DFT results

crystal; space group; case; theory; remark; result; expt.
B11 ZrAg; P4/nmm; -; DFT-PBEsol; -; "unit cell dimension a 3.445 Å; length of lattice vector c 6.530 Å; volumetric mass density 8.532 g/cc; mean NN distance 2.877 Å; shortest Ag–X distance (X any atom) 2.849 Å"; a = 3.468, c = 6.603 Å (diffraction)
cubic Laves phase Al₂La; -; -; DFT-r2SCAN; -; volume per atom 22 Å³/atom; -
fcc metallic silver; -; -; PBE+D3(BJ); doubtful; density of states N(E) averaged over approximately EF ± 0.2 eV 0.256 states/eV per atom; -
tetragonal CdMnBi₂; P4/nmm; -; DFT-PBEsol; not the ground state; "volumetric mass density 10.17 g/cc; mean NN distance 2.973 Å; unit cell dimension a 4.539 Å; length of lattice vector c 9.277 Å; Cd-site bond length averaged over the 12 nearest neighbours 3.244 Å"; -
tetragonal Al₃As₂Sb; I-4m2; -; MACE-MPA-0 (machine-learned potential); -; formation energy from the elements -0.4 eV atom⁻¹; -
Rb5Cl4I; P4/mmm; at 1.5 GPa; SevenNet-0+D3(BJ) (machine-learned potential); -; volume per atom 35 Å³/atom; -
CsCl-type ruthenium monosilicide; Pm-3m; -2% uniaxial strain parallel to [110]; DFT-PBE; without LO-TO splitting; highest optical phonon frequency at Γ 264 cm^-1; -
triclinic SnSiGe₂O₈; P-1; +1% equibiaxial strain in (001); MS2; -; "directionally averaged hole effective mass (harmonic mean) 1.396 m₀; strain energy per atom 2.446 meV per atom; average in-plane normal stress (+ tensile, − compressive) 4.024 GPa"; -